Calculated properties

| Compound | Symmetry | Case | Method | Calculated minimum vertical band gap [eV] | experiment |
|---|---|---|---|---|---|
| magnesium germanium nitride (MgGeN2) | P3m1 | (11-20) surface, film 6.4 angstroms in thickness | HSE06 | 2.243 | MgGeN2 (Pna21): band gap 4.28 eV (film, optical transmittance) |
| (11-20)-oriented Ga2NP surface | P3m1 | film 3.5 angstroms in thickness | PBEsol | 2.247 | - |
| Be3ZnS2Se2 | R3m | (11-20) surface, 3.6 Å film | HSE06 | 4.881 | - |
| AlNaSSe | R3m | - | r2SCAN | 3.087 | - |
| (110)-oriented NaCl-type lithium hydride surface | - | film 14.1 angstroms in thickness | LAK | 3.900 | - |
| Al3AsBiSb | P3m1 | - | r2SCAN+rVV10 | 0.239 | - |
| Al2AsGaP2 | P3m1 | - | HSE06@PBE | 2.464 | - |
| β-silicon nitride | - | - | PBEsol+D3 | 4.245 | Si3N4 (cubic spinel, Fd-3m): band gap 4.8 eV (powder, soft X-ray absorption and emission spectroscopy) |
| Mg4ZnO5 | C2/m | (100) surface, 17.2 Å film | HSE06@PBE | 1.789 | - |
| (100)-oriented B2Te5 surface | I4/m | film 11.5 angstroms in thickness | HSE06 | 1.240 | - |
| (100)-oriented Cs2I6Pd surface | I4/mmm | film 13.3 angstroms in thickness | r2SCAN | 0.724 | - |
| (010)-oriented AgAsBrGa surface | Cc | film 12.5 angstroms in thickness | PBEsol | 0.657 | - |
| GeO4Si | Cmmm | - | HSE03 | 4.841 | - |
| zinc-blende CdSe | F-43m | (110) surface, 8.6 Å film | PBE0@PBE | 2.897 | bulk CdSe (sphalerite, F-43m): band gap 1.7 eV (300 K, direct) |
| MgCd3S2Se2 | Cm | (010) surface, 8.4 Å film | PBEsol | 1.818 | - |
| CaWO4 | I41/a | (001) surface, 8.6 Å film | HSE06@PBE | 5.798 | - |